revPBE predicts that tantalum (space group Im$\bar{3}$m) has a volume of 18.5 Å3/atom. In experiments on it, the volume is 18.06 Å³/atom (diffraction).
hybrid DFT (HSE06) predicts that 3C-SiC (space group F-43m) has an isotropic modulus of rigidity of 202 GPa, a tensile modulus (isotropic) of 470 GPa, a Poisson coefficient ν in the isotropic approximation of 0.163, a C$_{11}$ of 416 GPa, a C$_{12}$ of 141 GPa and a C$_{13}$ of 141 GPa. As measured, it has a shear modulus of 191 GPa (β), a Young's modulus of 410 GPa (β, whisker), a Poisson's ratio of 0.19 (β), a C11 of 390 GPa (cubic) and a C12 of 142 GPa (cubic).